DFT results

Y4Pt3Pd (P4/mmm) was studied in PET-OMat-S (machine-learned potential) (remark: without LO-TO splitting), where its highest phonon wavenumber at q = 0 (without LO–TO splitting) equals 195 cm-1. the barium tin germanide Ba2SnGe (Amm2) was studied in HSEsol, where its lowest zone-centre optic mode frequency (negative when imaginary) equals 68.95 cm-1. Mg3O8SiZn3 (C2/m) was studied in r²SCAN, where its lowest zone-centre optic mode frequency (negative when imaginary) equals 93.92 cm-1, its mean electronic dielectric constant ε_∞ equals 3.443 and its directionally averaged long-wavelength refractive index equals 1.856. As measured, Ni3Si (Pm-3m) has a band gap of 0 eV (metallic, no gap). Within PBEsol+SOC, L12 Ni3Si is found to have a computed bandgap of 0.00 eV. Within GAM, Ba2Cd4GeSi3Sr2 (I4mm) is found to have an atomic volume of 27.9 A^3/atom. In the lab, BrSbSe (Pnma) shows a band gap of 1.92 eV (single crystal, photoconductivity spectrum). Within HSE06+D3, BrSbSe (P3m1) is found to have a computed bandgap of 1.44 eV. the Sc-Pd-Ag compound ScPdAg (Cmcm) (+4.5% shear strain between [010] and [100]) was studied in BLYP, where its computed bandgap equals 0.00 eV. Within r²SCAN, Cd5Se2Te3 (R3m) (remark: without LO-TO splitting) is found to have a highest phonon wavenumber at q = 0 (without LO–TO splitting) of 187 cm-1. Within r²SCAN, the Ba-Zn-Cd compound Ba4ZnCd (Cmmm) (-4.5% biaxial strain in the (001) plane) is found to have a lowest zone-centre optic mode frequency (negative when imaginary) of 25.39 cm-1. Sn2Ge3S2Te3 (Cm) was studied in AM05 (remark: doubtful), where its direction-averaged hole mass m_h (harmonic mean) equals 0.249 m_0. In experiments on BaMoO4 (I41/a), the volume is 16.67 Å³/atom (298 K, diffraction). Within PET-OMAD-S (machine-learned potential), scheelite-type BaMoO4 (I4_1/a) is found to have an atomic volume of 16.5 A^3/atom. Within PET-OMat-S (machine-learned potential), AuCu4In (F-43m) is found to have an atomic volume of 14.5 A^3/atom. the radium strontium bromide RaSrBr4 (R-3m) (+3% biaxial strain in the (0001) plane) was studied in HSE06, where its computed lowest direct band-gap energy E_dir equals 5.441 eV. Within r²SCAN, CLu2N2O2 (P6_3/mmc) (on the lattice of Y2CN2O2) is found to have a computed lowest direct band-gap energy E_dir of 4.159 eV. Within HLE17, NaLi2BN2 (I4/mmm) is found to have an effective mass of electrons of 0.44 m_0. the strontium tantalum oxide Sr2Ta2O7 (C2/m) was studied in HSE06, where its highest Γ-point phonon frequency of the simulation cell equals 898.8 cm-1. Within r²SCAN, the Ta-Fe-Ir-Rh compound Ta2Fe2Ir3Rh (Fmmm) is found to have an atomic volume of 14.4 A^3/atom. the Pt-In-Cu compound Pt3In2Cu (P-3m1) was studied in PET-OMAD-S (machine-learned potential), where its atomic volume equals 16.3 A^3/atom. As4GaIn4N (I-4) was studied in MVS, where its direction-averaged hole mass m_h (harmonic mean) equals 0.181 m_0. the Hf-Zr-Zn compound HfZr4Zn (P4/mmm) was studied in TM, where its computed bandgap equals 0.00 eV. the indium copper antimonide InCuSb (F-43m) (on the lattice of AgCuSb) was studied in LDA (remark: doubtful), where its N(E) within ~0.2 eV of E_F equals 0.378 states/eV per atom and its average v_F equals 10.32 10⁵ m/s. Within PET-MAD-S 1.6 (machine-learned potential), the Ba-Mg-Ga-Al compound BaMgGa2Al (I-4m2) is found to have a bulk elastic modulus of 45 GPa. Ag3PO4 (P-3m1) (+1% uniaxial strain along [11-20], other dimensions held) was studied in PET-OMAD-S (machine-learned potential), where its strain-induced change in total energy equals 0.583 meV atom⁻¹ and its σ_uniaxial (tensile > 0) equals 1.358 GPa. AlCNSi (P3m1) (-2.4% uniaxial strain along [11-20]) was studied in AM05, where its atomic volume equals 10.3 A^3/atom.